DFT results

[PBEsol] wurtzite ZnTe (P63mc): lattice parameter a = 4.283 angstrom, unit-cell edge length c = 7.048 angstrom; vs experimental value: a = 4.31, c = 7.09 Å (hexagonal high-temperature form, high-temperature form, above 430 C)
[r2SCAN] CdCoO2(10-10) surface (R-3m), t_film = 5.3 Å: E_vac − E_F = 4.06 eV
[PBE+D3(BJ)] SrMgO2 (Pnma), (001) surface, 10.8 Å film: ionisation energy = 5.54 eV
[PET-OMat-S (machine-learned potential)] B3 AlP(110) surface, t_film = 3.9 Å: γ_surf = 0.70 J/m²
[PBEsol] RhCuAl2 (C2/m): speed of sound (shear waves, polycrystal) = 2.962 km s⁻¹, elastic-constant Debye temperature T_D = 415.3 K
[PBEsol] ordered Sb2Se0.5Te2.5(010) surface (C2/m), t_film = 8.5 Å: ionisation energy = 4.77 eV
[PBE] TaSnS2Se2 (Pm), freestanding sheet, thickness of 2 layers: electronic density of states near the Fermi level (within about 0.2 eV) = 0.402 states/eV per atom
[MACE-MPA-0 (machine-learned potential)] χ-WCo3, vanadium replacing W, 1 of 6 replaced: energy of substitution = -0.32 eV
[PBE] Sn3S5Se, freestanding sheet (remark: doubtful): ionisation energy = 6.72 eV
[WC] SiC (Cm), neutral vacant C site (VC) (next to 3 C), supercell of 30 atoms, under silicon-rich conditions (remark: doubtful: it includes the strain energy of another functional's geometry): formation enthalpy = 1.43 eV
[PBEsol+U] ordered Mg0.6Zn0.4O(010) surface (Immm), t_film = 4.3 Å (remark: doubtful: it includes the strain energy of another functional's geometry): γ_surf = 1.06 J/m²
[PBEsol] CdHfAs2O8 (I-4m2): elastic modulus C33 = 369.0 GPa, elastic modulus C44 = 62.43 GPa
[PBE] HfIr3 (Pm-3m), neutral Hf vacancy, 32-atom cell: average outward displacement of the defect's nearest neighbors = -0.080 angstrom, maximum change in position of a host atom = 0.080 angstrom
[PBEsol] LaScO3 (R-3c): theoretical VBM–CBM gap = 4.02 eV; vs experimental value: LaScO3 (Pnma): band gap 6.0 eV (onset of optical conductivity)
[PBE0+D3(BJ)] Ga2AlN3 (Imm2): theoretical width of the largest electronic gap close to E_F = 4.486 eV, theoretical HOMO-LUMO gap = 4.486 eV; vs experimental value: Ga2AlN3 (alloy, P63mc): band gap 4.09 eV (film, photoluminescence peak)
[PBE] ordered Hf0.5Zr0.5(11-20) surface (P-6m2), t_film = 9.5 Å (remark: doubtful): electronic density of states near the Fermi level (within about 0.2 eV) = 0.879 states/eV per atom
[r2SCAN+rVV10] W2Si3Ge (Amm2), (010) surface, 9.1 Å film (remark: doubtful): electronic density of states near the Fermi level (within about 0.2 eV) = 0.432 states/eV per atom
[PBE] CsRbLa2Si8 (C2) (remark: doubtful: it includes the strain energy of another functional's geometry): ΔE_mix vs. C2221 CsLaSi4 and C2221 RbLaSi4 = 2.230 meV atom⁻¹
[PET-OMat-S (machine-learned potential)] B20 CrSi: mean atomic volume = 12.1 Å³/atom; vs experimental value: volume 12.33 Å³/atom (diffraction)
[LDA] V2CN (P4/mmm), (110) surface, 4.1 Å film: γ_surf = 1.73 J/m²
[PET-OMAD-S (machine-learned potential)] delta-TiH2 (Fm-3m): mean atomic volume = 7.0 Å³/atom; vs experimental value: volume 7.42 Å³/atom (diffraction)
[MACE-MPA-0 (machine-learned potential)] ordered Cd0.8Hg0.2Te(11-20) surface (R3m), t_film = 9.2 Å: γ_surf = 0.15 J/m²
[PBE] LaTaO4(010) surface (Cmc21), t_film = 22.5 Å: CBM depth below vacuum = 2.78 eV
[PBE] B2 NiGa (Pm-3m), Pb substituting for Ga, 1 in 16: lattice parameter a = 2.950 angstrom, average distance from the dopant site to its 8 nearest neighbors = 2.680 angstrom, relative variation of the volume per atom = 3.270 %
[PBEsol] wurtzite AlN (P63mc), (10-10) surface, 8.1 Å film: CBM depth below vacuum = 3.16 eV; vs experimental value: AlN (wurtzite, P63mc): electron affinity 1.9 eV (298 K)
[PBE] CoFe(110) surface (Pm-3m), t_film = 5.9 Å: magnetization M = 2.24 μ_B/atom
[PBEsol] matlockite-type BaFI(100) surface (P4/nmm), t_film = 4.6 Å: average nearest-neighbour interatomic distance = 2.844 angstrom, film thickness measured between the outermost atomic centers = 4.055 angstrom, shortest interatomic distance = 2.553 angstrom
[MACE-MPA-0+D3(BJ) (machine-learned potential)] Li4Cd2SiGeO8 (Pm), neutral Cd vacancy (site 1 of 2), 32-atom cell, from the pure elements: formation enthalpy = 5.16 eV
[optB88-vdW] TaS2, neutral S antisite on the Ta site (STa) in a sheet, 36-atom supercell: electronic density of states near the Fermi level (within about 0.4 eV) = 0.422 states/eV per atom
[PET-OMat-S (machine-learned potential)] ZrTi2N2O (I4mm), (110) surface, 4.4 Å film: γ_surf = 0.95 J/m²
[r2SCAN] ordered CdS0.5Se0.5(100) surface (P4/nmm), t_film = 10.0 Å: CBM depth below vacuum = 4.68 eV
[r2SCAN] Lu2Si3N4O3 (P-421m), (100) surface, 3.8 Å film: ionisation energy = 5.39 eV